Compound; Space group; System; Theory; Remark; Calculated band gap [eV]; lab value
rhombohedral Cl6 Mn1 Na2 Zn1; No. 146; cell parameters taken from Na2CdMnCl6; DD-r²SCANH; -; 5.50; -
monoclinic F1 In1 N1; No. 12; -; r²SCAN+rVV10; -; 1.82; -
triclinic Co1 Ir3 La18 Ni2; No. 2; -; SOGGA; -; 0.00; -
rhombohedral Al3 In2 N1 P4; No. 160; -; B1WC; -; 0.58; -
monoclinic Co1 Cu5; No. 10; -; PBEsol+DMFT; -; 0.00; -
monoclinic C6 Hf1 Si4 Zr1; No. 8; -; DFT-PBEsol; -; 0.33; -
orthorhombic Mo1 P2; No. 36; ε_biax = +0.8% in the (001) plane; DFT-HSE06; -; 0.00; unstrained Mo1 P2 (orthorhombic Cmc21): band gap 0 eV (metallic, no gap)
monoclinic C9H3Cl2NO2S; No. 15; external pressure of 3 GPa; HSE06+D3; -; 3.67; -
Nb5Ir7; Pmm2; -1.2% uniaxial strain along [010]; DFT-PBEsol; -; 0.00; -
tetragonal Ag1 Fe1 P1; No. 129; external pressure of 1.5 GPa; PBEsol+DMFT; -; 0.00; -
monoclinic Hf2 S2 Se1 Te1; No. 6; Pm atomic arrangement with 60% mixed pairs; DFT-HSE06; doubtful: a label or description may not fit the structure that was computed; 0.55; -
rhombohedral La1 O3 Y1; No. 148; -; SCAN; -; 4.51; -
orthorhombic ordered Si0.5Ge0.5O2; No. 65; -; PBE0; -; 5.55; -
tetragonal Co1 Mo2; No. 140; -; HSEsol; -; 0.00; -
tetragonal F5 Nb1; No. 85; external pressure of 6 GPa; HSE06+D3; -; 7.02; -
orthorhombic Au6 Cd1 Sb1; No. 25; -; MS-PBEl; -; 0.00; -